Crystal & Space group & System & Method & Remark & Result & experiment \\
\hline
TaW & Cmm2 & - & DFT-PBEsol & - & N(E) within ~0.2 eV of EF 0.724 states/eV per atom; intraband plasma frequency ωp (isotropic average) 7.085 eV; bulk resistivity × MFP, directional mean 7.285 10⁻¹⁶ Ω m² & - \\
Ag4Zn2InGa & Cmmm & - & PET-OMat-S (machine-learned potential) & - & lowest optical-branch frequency at the BZ center (negative for an imaginary mode) 22.05 cm-1 & - \\
Zr₄PdAu & Cmmm & - & DFT-HSE06 & - & formation energy -0.5 eV/atom & - \\
NaAgLiSb & P63mc & +1% biaxial strain in the (0001) plane & PET-OMat-S (machine-learned potential) & - & ΔE vs. the undeformed cell 1.061 meV per atom; ⟨σ∥⟩ (tension positive) 0.737 GPa & - \\
Pt₂AgGa & P4/mmm & - & DFT-HSE06 & - & N(E) within ~0.2 eV of EF 0.178 states/eV per atom; average Fermi velocity 12.61 10⁵ m/s; modulus of rigidity (Hill average) 57.75 GPa; polycrystalline Young's modulus (Hill) 155.4 GPa; second-order elastic constant C11 276.8 GPa; second-order elastic constant C12 101.3 GPa & - \\
ruthenium monoboride (RuB) & P6̄m2 & under biaxial strain of -2% in the (101̄0) plane & DFT-HSE06 & without LO-TO splitting & maximum zone-center phonon frequency (no LO-TO splitting) 590 cm-1 & - \\
TaRu₂In & Fm3̄m & - & DFT (LDA) & - & atomic volume 15 A^3/atom & - \\
Bi₄Se₃ & R3̄m & - & r2SCAN+D3(BJ) & - & atomic volume 31 A^3/atom & - \\
Mg₂TeSe & P4/mmm & - & DFT-HSE06 & - & calculated band-gap energy 1.4 eV & - \\
Cs₂Sr₂PBi & P4mm & under biaxial strain of +3% in the (100) plane & DFT-r2SCAN & without LO-TO splitting & maximum zone-center phonon frequency (no LO-TO splitting) 184 cm-1 & - \\
PbS2 & I4/mcm & - & SCAN+rVV10 & - & calculated band-gap energy 0.2 eV & - \\
TiAl2 & Cmmm & -3% biaxial strain in the (100) plane, other dimensions held & r2SCAN+D3(BJ)-ATM & - & N(E) within ~0.2 eV of EF 0.396 states/eV per atom; ΔE vs. the undeformed cell 27.48 meV per atom; ⟨σ∥⟩ (tension positive) -10.11 GPa & - \\
Nb2TaMo2 & I4/mmm & - & DFT-r2SCAN & - & atomic volume 17 A^3/atom & - \\
BaSr₅Se₂Te₄ & C2/m & - & DFT-PBEsol & doubtful & electron effective mass 0.36 m0 & - \\
In3AlPAs3 & R3m & +1.5% uniaxial strain along [1-100] & DFT-HSE06 & - & lowest optical-branch frequency at the BZ center (negative for an imaginary mode) 39.84 cm-1 & - \\
Co₂AgAl₃ & P4/mmm & - & DFT-PBEsol & - & K0 151 GPa & - \\
RbNa₂As & R3̄m & - & DFT-r2SCAN & - & hole effective mass (harmonic mean over directions) 0.286 m0 & - \\
Rb₂K₂Sr₃CaSb₄ & Fmm2 & - & DFT (LDA) & doubtful: it includes the strain energy of another functional's geometry & formation energy -0.8 eV/atom & - \\
Ca2SnGeSe4 & P2/m & -1.5% biaxial strain in the (001) plane & DFT-PBEsol & doubtful & direction-averaged optical dielectric constant 10.52; mean long-wavelength refractive index 3.244 & - \\
Pd₂Cu₃ & C2/m & - & EAM (force field) & - & lowest optical-branch frequency at the BZ center (negative for an imaginary mode) 124.3 cm-1 & - \\
L11 PtCu & R-3m & +4.5% biaxial strain in the (11-20) plane & HSE03 & - & N(E) within ~0.2 eV of EF 0.341 states/eV per atom; average Fermi velocity 9.769 10⁵ m/s; ΔE vs. the undeformed cell 59.50 meV per atom; ⟨σ∥⟩ (tension positive) 14.29 GPa & - \\
chalcopyrite magnesium silicon phosphide & - & uniaxial strain ε = -1% along [110] & DFT-PBEsol & - & calculated Eg (direct) 1.192 eV & unstrained MgSiP2 (chalcopyrite, I-42d): band gap 2.03 eV (298 K, pseudodirect, E perpendicular to c, photoconductivity) \\
MgTl₂SiS₄ & I4̄2m & - & DFT-HSE06 & - & calculated Eg (direct) 1.585 eV; hole effective mass (harmonic mean over directions) 0.672 m0 & - \\
Na3Bi2SbTe6 & C2/m & - & DFT-PBEsol & doubtful: it relaxed to a cell whose proportions differ from the given one's by over 8% & direction-averaged optical dielectric constant 14.64; mean long-wavelength refractive index 3.826 & - \\
ZrAuCuSn & F-43m & - & DFT-HSE06 & - & formation energy -0.2 eV/atom & - \\
MgCd₂HgTe₄ & Pm & - & vdW-DF2 & doubtful: it includes the strain energy of another functional's geometry & formation energy -0.4 eV/atom & - \\
TiNH & F4̄3m & - & DFT-PBEsol & - & formation energy -1.0 eV/atom & - \\
LaCuSnS3 & P21/m & +1% biaxial strain in the (001) plane & DFT-PBEsol & - & lowest optical-branch frequency at the BZ center (negative for an imaginary mode) 45.20 cm-1; direction-averaged optical dielectric constant 9.337; mean long-wavelength refractive index 3.056 & - \\
B3 magnesium telluride & - & uniaxial strain ε = -1% along [001] & PBEsol+D3(BJ)-ATM & - & ΔE vs. the undeformed cell 0.174 meV per atom; axial stress under uniaxial loading (tensile positive) -0.169 GPa & - \\
RuPdNi₂ & P4/mmm & - & DFT-PBEsol & - & atomic volume 12 A^3/atom & - \\
Y₃CoZn₂ & P4/mmm & - & PET-OMat-S (machine-learned potential) & - & second-order elastic constant C44 30.00 GPa; Poisson's ratio (Hill) 0.293; longitudinal sound velocity vl (polycrystalline) 4.231 km/s; speed of sound (shear waves, polycrystal) 2.290 km/s; Debye temperature (elastic) 273.6 K & - \\
Ba₃GeS₅ & P4̄3m & - & DFT-PBEsol & - & atomic volume 31 A^3/atom & Ba3GeS5 (Pnma): volume 27.49 Å³/atom (296 K, diffraction) \\